{"formula": "InGa3AlNAs4", "sg": "Cm", "xc": "MACE-MPA-0 (machine-learned potential)", "elastic Debye temperature [K]": 294.7}
{"formula": "W3Mo3Co7", "sg": "R3m", "case": "+3% uniaxial strain parallel to [0001]", "xc": "PET-OMat-S (machine-learned potential)", "energy relative to the unstrained cell [meV/atom]": 13.04, "uniaxial stress, positive in tension [GPa]": 10.62}
{"formula": "Zr4C3N", "sg": "Pm-3m", "case": "at the lattice parameters of Ti4C3N", "xc": "GGA-PBEsol", "density of states within about 0.2 eV of the Fermi level [states/eV per atom]": 0.166, "shear modulus (Hill average) [GPa]": 289.3, "Young's modulus (Hill average) [GPa]": 748.6, "elastic constant C11 [GPa]": 1312, "elastic constant C12 [GPa]": 252.1, "elastic constant C44 [GPa]": 188.2}
{"formula": "D019 Fe3Ga", "xc": "GGA-PBE", "formation energy [eV per atom]": -0.12}
{"formula": "ordered Sc0.5Al0.5N", "sg": "P4/mmm", "case": "[100] axis strained by +2%, remaining dimensions unchanged", "xc": "GGA-PBEsol", "remark": "doubtful", "lowest optical phonon at the zone centre (negative if imaginary) [cm⁻¹]": 166.6}
{"formula": "ordered Rb0.4K0.6Cl", "sg": "C2/m", "case": "biaxially strained by +2.4% in the (010) plane, cell otherwise fixed", "xc": "GGA-PBEsol", "calculated band gap [eV]": 4.74}
{"formula": "CSi7", "sg": "Pm", "case": "-4.5% uniaxial strain along [100]", "xc": "r²SCAN", "volume [Å³ per atom]": 16.8}
{"formula": "FePS3", "case": "freestanding sheet", "xc": "PBE+U", "remark": "doubtful", "work function [eV]": 5.42}
{"formula": "GaF3", "sg": "R-3c", "xc": "optB88-vdW", "bulk modulus [GPa]": 63, "measured": "bulk modulus = 28 GPa (powder, angle-dispersive X-ray diffraction up to 10 GPa)"}
{"formula": "Al3PAsSb", "sg": "P3m1", "case": "at 4 GPa", "xc": "GGA-PBE", "electron effective mass [electron masses]": 0.33}
{"formula": "ZrSiO4", "sg": "P21", "xc": "rigid-ion Morse (force field)", "volume [Å³ per atom]": 10.2, "measured": "ZrSiO4 (I41/amd): volume = 10.86 Å³/atom (diffraction)"}
{"formula": "TeMoO6", "sg": "P4mm", "xc": "r²SCAN", "electron effective mass [electron masses]": 0.36}
{"formula": "spinel Sn3N4", "case": "pressure: 6 GPa", "xc": "r²SCAN", "electron effective mass [electron masses]": 0.14}
{"formula": "PtPd2NiGe4", "sg": "Pm", "case": "(001)-plane biaxial strain: +0.5%", "xc": "PET-OMat-S (machine-learned potential)", "energy relative to the unstrained cell [meV/atom]": 0.420, "mean in-plane stress, positive in tension [GPa]": 0.838}
{"formula": "PbTiO2S", "sg": "Amm2", "case": "pressure: 4 GPa", "xc": "GGA-PBE", "volume [Å³ per atom]": 15.6}
{"formula": "W3MoO12", "sg": "I4mm", "case": "+1.6% uniaxial strain along [001]", "xc": "GGA-PBEsol", "volume [Å³ per atom]": 14.1}
{"formula": "ordered In1.5Ga0.5O3", "sg": "R3", "xc": "DFT-LDA", "formation energy [eV per atom]": -2.07}
{"formula": "AgCu3O2", "sg": "Cmce", "case": "(001)-plane biaxial strain: -2%", "xc": "DFT-LDA", "volume [Å³ per atom]": 13.2}
{"formula": "rocksalt AgF", "sg": "Fm-3m", "case": "(110)-plane biaxial strain: -0.5%", "xc": "DFT-LDA", "mean Fermi velocity [10⁵ m/s]": 2.235, "energy relative to the unstrained cell [meV/atom]": -0.074, "mean in-plane stress, positive in tension [GPa]": 0.113}
{"formula": "MgS", "sg": "P63mc", "xc": "mBJ", "hole mass (harmonic mean over directions) [m_e]": 1.020}
{"formula": "Sc5AlN6", "sg": "C2/m", "case": "(001)-plane biaxial strain: +1%", "xc": "GGA-PBE", "lattice constant a [Å]": 13.90, "lattice constant b [Å]": 3.184, "lattice constant c [Å]": 6.272, "density [g/cm³]": 4.130, "mean distance to the nearest neighbour [Å]": 2.209, "shortest distance from N to its first shell of neighbours [Å]": 2.176}
{"formula": "PtPdGe2", "sg": "Pmc21", "xc": "GGA-PBEsol", "formation energy [eV per atom]": -0.51}
{"formula": "MnFe2Al", "sg": "R-3m", "case": "(11-20)-plane biaxial strain: +2%", "xc": "DFT-LDA", "lattice constant a [Å]": 3.972, "lattice constant c [Å]": 9.766, "density [g/cm³]": 7.347, "mean distance to the nearest neighbour [Å]": 2.398, "shortest distance from Fe to its first shell of neighbours [Å]": 2.396, "longest distance from Fe to its first shell of neighbours [Å]": 2.454}
{"formula": "KLaPt2Sb2", "sg": "Pmm2", "case": "(001)-plane biaxial strain: -1.5%", "xc": "PET-OMat-S (machine-learned potential)", "volume [Å³ per atom]": 26.7}
{"formula": "AgIn4", "sg": "P-6m2", "xc": "DFT-LDA", "remark": "doubtful", "density of states within about 0.2 eV of the Fermi level [states/eV per atom]": 0.330}
{"formula": "Sn4O5", "sg": "I4/m", "xc": "DFT-LDA", "density of states within about 0.2 eV of the Fermi level [states/eV per atom]": 0.391}
{"formula": "ScIn3O6", "sg": "P-3m1", "xc": "mBJ", "calculated band gap [eV]": 2.73}
{"formula": "ZnHfP2", "sg": "R3m", "xc": "LAK", "electron effective mass [electron masses]": 0.87}
{"formula": "Mg3ZnO4", "sg": "R-3m", "xc": "SevenNet-l3i5 (machine-learned potential)", "energy relative to the P4/mmm structure [meV/atom]": 2.45}
{"formula": "ordered PtTeSe0.5S0.5", "sg": "P3m1", "xc": "DFT-LDA", "density of states within about 0.2 eV of the Fermi level [states/eV per atom]": 0.308}
{"formula": "TiNbGe2Si2", "sg": "C2", "case": "+1% uniaxial strain parallel to [100]", "xc": "GGA-PBEsol", "density of states within about 0.2 eV of the Fermi level [states/eV per atom]": 0.277, "energy relative to the unstrained cell [meV/atom]": 1.327, "uniaxial stress, positive in tension [GPa]": 2.891}
{"formula": "ordered GaP0.5Sb0.5", "sg": "P3m1", "xc": "DFT-LDA", "remark": "doubtful", "density of states within about 0.2 eV of the Fermi level [states/eV per atom]": 0.058}